First-principles data

vdW-DF-cx run on cotunnite-type SrH2 in Pnma finished: lattice constant a = 6.279 Å, lattice constant b = 3.821 Å, lattice constant c = 7.243 Å [lab value: a = 6.361, b = 3.857, c = 7.303 Å (293 K, diffraction, on the paper's own axes)]